Crystal	Space group	Case	Functional	Remark	Volume [A^3/atom]	experiment
SrZnSeTe	R3m	-	PBE	-	28.4	-
orthorhombic magnesium germanium nitride	Pna2_1	[001] axis strained uniaxially by +0.75%	SevenNet-l3i5 (machine-learned potential)	-	12.1	-
zinc-blende silver bromide	-	-	PBE	-	31.4	AgBr (Fm-3m): volume 24.04 Å³/atom (diffraction)
Be	Im-3m	-	PBE	-	7.8	Be (P63/mmc): volume 8.11 Å³/atom (diffraction)
ZrO2	Pca21	-	PBE	-	11.5	volume 11.28 Å³/atom (diffraction)
AlNbO4	P-4m2	-	PBE	-	10.1	-
SnCdO2	P4mm	pressurized to 1 GPa	vdW-DF-cx	-	18.4	-
BeGeS3	R3m	-2.4% (0001) biaxial strain	PBE+D3(BJ)	-	17.9	-
Hf6C5	C2/m	+2.4% (001) biaxial strain	LDA	-	13.5	-
double perovskite Ba2ZnMoO6	-	-	MACE-MPA-0 (machine-learned potential)	-	13.9	-
Ta3Ti2C5	I4/mmm	-	PET-MAD-S 1.6 (machine-learned potential)	-	10.8	-
MnFeNi2	I-4m2	-	PBEsol	not the ground state	10.3	-
Nb3AsP2	Cm	ordering with Cm symmetry, 25% of pairs unlike	SevenNet-0 (machine-learned potential)	-	16.8	-
Ga5Al3P4As4	R3m	-	PBEsol	-	21.5	-
Re3Co5	Pmm2	+2.4% (010) biaxial strain	PBEsol	-	12.4	-
LiIr2Sn	Fm-3m	-	r²SCAN	-	14.7	-
In2GaP2Sb	P3m1	-	PBEsol	-	26.4	-
TiNbN2	P4/mmm	-	PBE	-	10.3	-
hcp Re	P63/mmc	-	PET-OMat-S (machine-learned potential)	-	15.0	volume 14.71 Å³/atom (diffraction)
fcc titanium	-	-	spline MEAM (force field)	-	17.8	Ti (P63/mmc): volume 17.66 Å³/atom (diffraction)
La3Fe7Si2	P6_3/mmc	-	PBE	-	16.3	-
IrCoNiSi6	P3m1	-	PBEsol	-	13.6	-
Cu2AlGaO4	P-3m1	-	BLYP	-	11.3	-
Cr4N3	I4/mmm	-	PBEsol	doubtful	8.9	-
C2GeSi5	Cmm2	-	GFN1-xTB (tight binding)	-	16.5	-
4H-CdTe	P63mc	-	PET-MAD-S 1.6 (machine-learned potential)	-	35.2	CdTe (F-43m): volume 34.01 Å³/atom (diffraction)
AgVTe2	R-3m	-	PBEsol	not the ground state	22.9	-
B1 magnesium oxide	-	-	optB88-vdW	-	9.7	volume 9.31 Å³/atom (296 K, diffraction)
HfWTi2O8	Cmmm	-	PBEsol	doubtful	11.1	-
4H-zinc sulfide	P6_3mc	-2.25% (0001) biaxial strain	PBEsol	-	18.7	unstrained ZnS (4-layer polytype, P63mc): volume 19.81 Å³/atom (diffraction)
ZrTiMo4N6	P-3m1	-	PBEsol	-	10.1	-
Al3B5N4P4	Cm	[100] axis strained uniaxially by -3%	PBE+D3(BJ)	-	11.4	-